MoBiAs (space group C2/m, No. 12) was studied in HSE06, where its calculated band-gap energy equals 0.00 eV.

Ti4SbN2S (space group P-6m2) (on the lattice of Ti4AsN2S) was studied in BEEF-vdW, where its calculated band-gap energy equals 0.00 eV.

Experiment gives Ga0.4Al0.6N (alloy, wurtzite, P63mc) a band gap of 4.72 eV (film, 295 K, optical transmission). ordered Ga0.4Al0.6N (space group R3m, No. 160) was studied in evGW0@r2SCAN, where its calculated band-gap energy equals 4.41 eV.

Within r2SCAN+SOC, SrPd2Pt2Ag (space group Imm2, No. 44) is found to have a calculated band-gap energy of 0.00 eV.

LaAgMo2O8 (space group I-4) (+1.5% biaxial strain in the (001) plane) was studied in r²SCAN, where its calculated band-gap energy equals 2.87 eV.

Within LDA, Ga2Al2B3P7 (space group Imm2, No. 44) is found to have a calculated band-gap energy of 0.51 eV.

Within MS0, La2YLuO6 (space group P-6m2, No. 187) is found to have a calculated band-gap energy of 2.21 eV.

Within HSE06, Y2ScGaN4 (space group R3m) (on the lattice of Y2ScInN4) is found to have a calculated band-gap energy of 1.66 eV.

Within PBEsol, In5Ga2P3As4 (space group R3m, No. 160) (same cell size and shape as In5Ga2P3Sb4) is found to have a calculated band-gap energy of 0.00 eV.

Within DD-RSH-CAM+SOC, SnGe3O8 (space group Immm) is found to have a calculated band-gap energy of 4.84 eV.

Within HSEsol, Hf4ZrN4 (space group I4/m, No. 87) is found to have a calculated band-gap energy of 0.00 eV.

Measurements on SrNi2Ge2 (I4/mmm) find a band gap of 0 eV (ThCr2Si2 type, a metal, no gap). SrNi2Ge2 (space group I4/mmm, No. 139) was studied in PBEsol, where its calculated band-gap energy equals 0.00 eV.

Within HSE06, Ag2HgSnTe4 (space group I-42m, No. 121) is found to have a calculated band-gap energy of 0.26 eV.

Within r²SCAN, ScZr4TiSi4 (space group P4/m, No. 83) is found to have a calculated band-gap energy of 0.00 eV.

Within HSE06, WMoRuPt (space group Ama2) is found to have a calculated band-gap energy of 0.00 eV.

Within N12, ordered In0.5Al0.5Sb (space group P3m1, No. 156) (-0.75% biaxial strain parallel to (0001)) is found to have a calculated band-gap energy of 0.40 eV.